| formula | space group | case | theory | remark | result | measured |
|---|---|---|---|---|---|---|
| Ta$_{3}$AlC$_{2}$ MAX phase | - | uniaxial [0001] strain of +1.5% | LAK | - | density of states within about 0.4 eV of the Fermi level 0.144 states/eV per atom | - |
| ordered Si$_{0.5}$Ge$_{0.5}$ | R3m | (11$\bar{2}$0) plane strained biaxially by +1% | PBEsol | - | lattice constant a 3.947 Å; lattice constant c 38.77 Å; density 3.866 g/cm³; mean distance to the nearest neighbour 2.399 Å; shortest distance from Ge to its first shell of neighbours 2.405 Å; longest distance from Ge to its first shell of neighbours 2.472 Å | - |
| ordered CaSe$_{0.5}$Te$_{0.5}$ | R$\bar{3}$m | (10$\bar{1}$0) plane strained biaxially by -3% | HSE06@PBE | - | theoretical band gap 2.3 eV | - |
| VZr$_{3}$N$_{4}$ | Cmmm | - | PET-OMat-S (machine-learned potential) | - | formation energy -1.6 eV/atom | - |
| TiWMoAl | F$\bar{4}$3m | - | PBE | - | lattice constant a 6.316 Å; density 9.351 g/cm³; mean distance to the nearest neighbour 2.735 Å | - |
| 4H-stannic sulfide | - | - | HSE06@PBE | - | theoretical band gap 2.1 eV | band gap 2.22 eV (4-layer polytype, optical absorption) |
| ordered Cs$_{0.5}$Rb$_{0.5}$ | P4/mmm | under biaxial strain of +3% in the (100) plane, other dimensions fixed | r2SCAN | - | density of states within about 0.2 eV of the Fermi level 0.896 states/eV per atom; mean Fermi velocity 5.150 10⁵ m/s | - |
| Hf$_{3}$Ta$_{2}$WN$_{6}$ | P$\bar{6}$ | - | MACE-MPA-0 (machine-learned potential) | - | volume 12 Å³/atom | - |
| HfZrTi$_{2}$O$_{8}$ | I$\bar{4}$m2 | - | PBE | - | formation energy -3.2 eV/atom | - |
| ordered ReS1.5Te0.5 | #156 | - | PBE+D3(BJ) | - | magnetic moment 0.1 μB/atom | - |
| MgGeSi2N4 | I-4 | - | PBEsol | - | volume 11 Å³/atom | - |
| rock-salt indium monoantimonide | - | - | r2SCAN | - | density of states within about 0.2 eV of the Fermi level 0.600 states/eV per atom; mean Fermi velocity 9.940 10⁵ m/s | - |
| ordered MoSe$_{1.5}$Te$_{0.5}$ | P3m1 | - | PET-OMAD-S+D3(BJ) (machine-learned potential) | - | lowest optical phonon at the zone centre (negative if imaginary) 33.52 cm⁻¹ | - |
| Zr$_{3}$Se$_{5}$S | - | sheet | revTPSS | - | electron affinity 5.2 eV | - |
| PbTaCSn | Pmm2 | - | PBE | - | formation energy 0.6 eV/atom | - |
| ordered MoS$_{1.5}$Se$_{0.5}$ | - | sheet, uniaxial strain ε$_{xx}$ = +0.75%, x ∥ shortest lattice vector | GFN1-xTB (tight binding) | - | electron effective mass 0.54 m_e | - |
| MnNiAs$_{2}$S$_{6}$ | C2 | - | rev-vdW-DF2 | - | volume 19 Å³/atom | - |
| BaSrZr2O6 | P4/mmm | +3.6% shear strain between [100] and [001] | r2SCAN | doubtful | hole mass (harmonic mean over directions) 1.297 m_e | - |
| YbTiWO$_{6}$ | P4mm | - | r2SCAN | - | density of states within about 0.2 eV of the Fermi level 0.673 states/eV per atom | - |
| ordered Sn$_{2.5}$Ge$_{0.5}$C$_{2}$ | R3m | at 20 GPa | MACE-MPA-0 (machine-learned potential) | - | volume 16 Å³/atom | - |
| NaNdO$_{2}$ | I4$_{1}$/amd | - | PBEsol+U | not the ground state; doubtful: the cell isn't fully relaxed | volume 15 Å³/atom | - |
| W$_{2}$Mo | Fmmm | - | PBE | - | volume 16 Å³/atom | - |
| PtPd$_{2}$NiSi$_{4}$ | P4mm | (001) plane strained biaxially by -2.4% | PBEsol | doubtful: the k-mesh, or the interpolation on it, may be too coarse | density of states within about 0.2 eV of the Fermi level 0.277 states/eV per atom | - |
| CoPd$_{3}$SiGe$_{3}$ | Pm | - | LDA | - | density of states within about 0.2 eV of the Fermi level 0.294 states/eV per atom | - |
| SbAlPAs | Cc | - | PET-OMat-S (machine-learned potential) | doubtful: it relaxed to a cell whose proportions differ from the given one's by over 8% | formation energy -0.1 eV/atom | - |
| ScAl$_{3}$O$_{6}$ | Cm | same cell size and shape as ScGa$_{3}$O$_{6}$ | PBEsol | doubtful: this method may have relaxed the cell to another structure than the given one | hole mass (harmonic mean over directions) 1.075 m_e | - |
| RuPtNi$_{2}$Si$_{4}$ | Pm | uniaxial [100] strain of +3%, laterally clamped | PBE | - | mean distance to the nearest neighbour 2.374 Å; shortest distance from Pt to its first shell of neighbours 2.413 Å; longest distance from Pt to its first shell of neighbours 2.940 Å | - |
| ScGaAlN3 | I4mm | -3% biaxial strain in the (001) plane, other dimensions held | PBEsol | doubtful | static dielectric constant 43 | - |
| K$_{2}$AuGaH$_{6}$ | Fm$\bar{3}$m | at 3 GPa | rSCAN | - | density of states within about 0.2 eV of the Fermi level 0.114 states/eV per atom | - |
| TiPt$_{2}$NiSi$_{4}$ | Pm | uniaxial [010] strain of +1.5% | PBE | - | density of states within about 0.2 eV of the Fermi level 0.566 states/eV per atom; energy relative to the unstrained cell 1.071 meV/atom; uniaxial stress, positive in tension 1.487 GPa | - |
| Si6GeSn5 | P3m1 | -3% biaxial strain in the (0001) plane, other dimensions held | PBE | - | mean distance to the nearest neighbour 2.463 Å; shortest distance from Sn to its first shell of neighbours 2.546 Å; longest distance from Sn to its first shell of neighbours 2.826 Å | - |
| wurtzite zinc monosulfide | P6$_{3}$mc | - | PBE | - | static dielectric constant 9 | ZnS (zincblende, F-43m): static permittivity 8.1 |